Formula; Symmetry; Case; Method; Volume [Å³/atom]; observed
ordered Hf₀.₅Ti₀.₅N; P4/mmm; -; DFT-PBEsol; 10.4; -
ordered Mg₀.₄Zn₀.₆O; I-4m2; at a pressure of 12 GPa; PET-OMat-S (machine-learned potential); 11.3; -
CuInSe2; P-4m2; -; SevenNet-l3i5 (machine-learned potential); 25.4; CuInSe2 (I-42d): volume = 24.26 Å³/atom (diffraction)
indium monosulfide (InS); Fm-3m; -; DFT-r2SCAN; 22.3; InS (Pnnm): volume = 23.29 Å³/atom (diffraction)
ordered BiAl₀.₅Ga₀.₅O₃; R3; -; DFT-PBEsol; 11.5; -
tetragonal PTO; P4mm; at a pressure of 10 GPa; DFT-PBEsol; 11.6; PbTiO3 (P4mm) at ambient pressure: volume = 12.62 Å³/atom (298 K, diffraction)
51R-silicon carbide; -; -; DFT-PBEsol; 10.4; volume = 10.34 Å³/atom (51-layer polytype, diffraction)
CoRuNi₂Ge₄ (cobalt ruthenium nickel germanide); Pm; -; DFT-PBE; 14.1; -
Ge3Si; P-4m2; -; PET-OMAD-S (machine-learned potential); 22.0; -
HfZrCoP (hafnium zirconium cobalt phosphide); P2₁/m; -; PET-OMat-S (machine-learned potential); 16.4; -
Au-Cu-Sn compound Au₂CuSn₃; C2/m; uniaxially strained by +2% along [010]; DFT-PBE; 22.4; -
Nb-W-Al compound NbWAl; P-6m2; -; DFT-PBE; 16.9; -